Simulation summary

| Crystal | Space group | Case | Method | Volume [Å³/atom] | measured |
|---|---|---|---|---|---|
| YPdAs | F-43m, No. 216 | - | r2SCAN | 21.3 | - |
| pyrite-type osmium(IV) oxide | - | - | vdW-DF3-opt2 | 9.8 | OsO2 (P42/mnm): volume 10.75 Å³/atom (diffraction) |
| CsInBr2 | R-3m, No. 166 | under biaxial strain of +1.5% in the (0001) plane | HSE06 | 43.8 | - |
| V4CN3 | Cmm2, No. 35 | - | PBEsol | 8.5 | - |
| Mg2ZnCd3Se6 | P1, No. 1 | - | PET-OMat-S (machine-learned potential) | 27.8 | - |
| S | Cmme | at 2 GPa | LDA | 20.0 | S (Fddd) at ambient pressure: volume 25.32 Å³/atom (diffraction) |
| Y2RuTe | R-3m | - | SevenNet-0 (machine-learned potential) | 26.5 | - |
| Ga4As2BiP | I-4, No. 82 | under biaxial strain of +1.6% in the (110) plane | PET-OMat-S (machine-learned potential) | 25.8 | - |